First-principles data

Crystal	Space group	System	Method	Remark	Highest zone-center phonon frequency [cm-1]	lab value
Pb2Sn2Se2TeS	No. 8	-0.8% [010] uniaxial strain	GGA-PBEsol	doubtful: this method may have relaxed the cell to another structure than the given one; without LO-TO splitting	170	-
Ta2Nb2CN	No. 156	-	r²SCAN	without LO-TO splitting	634	-
Ga4NPAs2	No. 111	-	LDA	without LO-TO splitting	463	-
Co4HfNbSi4	No. 65	+2.4% [100] uniaxial strain	HSE06	without LO-TO splitting	541	-
HfCu3S4	P-43m	on the lattice of HfAg3S4	vdW-DF2	without LO-TO splitting	359	-
ZnHfN2	No. 122	(001) biaxial strain, ε = +2.4%	r²SCAN+D3(BJ)	without LO-TO splitting	745	-
MoP	No. 194	-	r²SCAN	without LO-TO splitting	458	MoP (P-6m2): highest zone-centre phonon = 409 cm⁻¹ (single crystal, Raman at room temperature)
La3Y3Bi3Te2Se	No. 8	4 GPa	PET-MAD-S 1.6 (machine-learned potential)	without LO-TO splitting	165	-
BaCa2Zn2	No. 65	-	HSE12s	without LO-TO splitting	166	-
BaHBrCl	No. 6	(001) biaxial strain, ε = -0.5%	r²SCAN	without LO-TO splitting	4373	-
Au5Ag	P-62m	+0.75% shear strain between [0001] and [11-20]	EAM (force field)	without LO-TO splitting	139	-
MgHg4STe4	I-4m2	at 6 GPa	GGA-PBEsol	without LO-TO splitting	302	-
Cd3ZnTe3S	No. 25	-	HSE06	without LO-TO splitting	255	-
KNaZn2P2	No. 164	-	GGA-PBEsol	without LO-TO splitting	335	-
Hg4S2SeTe	No. 160	-	GGA-PBEsol	without LO-TO splitting	267	-
SrGe2Br6	C2/m	-	vdW-DF-C09	without LO-TO splitting	193	-
CaAuSb	No. 186	-	GAM	doubtful: this method may have relaxed the cell to another structure than the given one; without LO-TO splitting	164	-
Sr2Li3Al4Si	No. 115	-	GGA-PBEsol	without LO-TO splitting	403	-
VGeAs	No. 107	-	HSEsol	without LO-TO splitting	282	-
CdI2-type PdTe2	-	-	rVV10	without LO-TO splitting	167	-
Mg3NBi	Pm-3m	-	PET-OMAD-S (machine-learned potential)	without LO-TO splitting	416	-
RbNbSe3	No. 36	+2% biaxial strain parallel to (001), zero out-of-plane strain	GGA-PBEsol	without LO-TO splitting	313	-
Sc4AsSe3	No. 65	(001) biaxial strain, ε = +3%	PET-OMat-S (machine-learned potential)	without LO-TO splitting	246	-
ZrPdIn2	No. 123	-	PET-MAD-S 1.6 (machine-learned potential)	without LO-TO splitting	173	-
BaCu2Se2	No. 141	-	GGA-PBEsol	without LO-TO splitting	313	-
PtAg2CuAl4	P3m1	-	SevenNet-0 (machine-learned potential)	without LO-TO splitting	329	-
Zr2Ir3Ga2	No. 166	-	r²SCAN	without LO-TO splitting	226	-
TaWSe3Te	No. 156	(0001) biaxial strain, ε = +3%	r²SCAN+rVV10	without LO-TO splitting	280	-
HfSnO4	Pmn21	-	r²SCAN	without LO-TO splitting	693	-
Li2NbAsO6	No. 148	-	SevenNet-0 (machine-learned potential)	without LO-TO splitting	808	-
MgGeN2	R3m	+0.5% uniaxial strain along [0001]	GGA-PBEsol	without LO-TO splitting	819	-
Au2CdSiTe4	No. 121	-	LDA	without LO-TO splitting	339	-